First-principles data

[GFN1-xTB (tight binding)] TiWS3Se (space group P3m1), (0001) biaxial strain, ε = +0.75%: average volume per atom = 17.5 Å³ per atom
[LDA] trigonal GST, (0001) biaxial strain, ε = -1%: calculated bandgap = 0.30 eV [experimental value: unstrained Ge2Sb2Te5 (hexagonal, P-3m1): optical gap = 0.5 eV]
[r²SCAN] AlB2-type LuB2 (space group P6/mmm), -0.5% biaxial strain in the (0001) plane: average volume per atom = 11.1 Å³ per atom [experimental value: unstrained LuB2 (P6/mmm): volume = 11.26 Å³/atom (diffraction)]
[rSCAN] titanium gold carbide Ti3AuC (space group Pm-3m): average volume per atom = 14.4 Å³ per atom
[r²SCAN] intermetallic WMo (space group Cmmm), (010) biaxial strain, ε = +4.5%: near-Fermi-level density of states (DOS, window half-width ≈ 0.2 eV) = 0.512 states/eV per atom, Fermi-surface average of vF = 8.050 10⁵ m/s
[PBE] manganese nickel gold antimonide Mn2NiAuSb2 (space group R3m), (0001) biaxial strain, ε = -1%: near-Fermi-level density of states (DOS, window half-width ≈ 0.2 eV) = 0.258 states/eV per atom, spin polarisation near the Fermi level = 38.44 %, highest spin magnetic moment among all atomic sites = 4.038 μ_B, energy difference ΔE with respect to the unstrained lattice = 1.851 meV/atom, mean in-plane stress σ∥ (positive = tensile) = -1.401 GPa
[r²SCAN] zirconium molybdenum carbide ZrMoC2 (space group R-3m): near-Fermi-level density of states (DOS, window half-width ≈ 0.2 eV) = 0.306 states/eV per atom, Fermi-surface average of vF = 5.167 10⁵ m/s
[GFN1-xTB (tight binding)] fluorite-type CoSi2 (space group Fm-3m), at 5 GPa: average volume per atom = 13.3 Å³ per atom [experimental value: CoSi2 (Fm-3m) at ambient pressure: volume = 12.87 Å³/atom (diffraction)]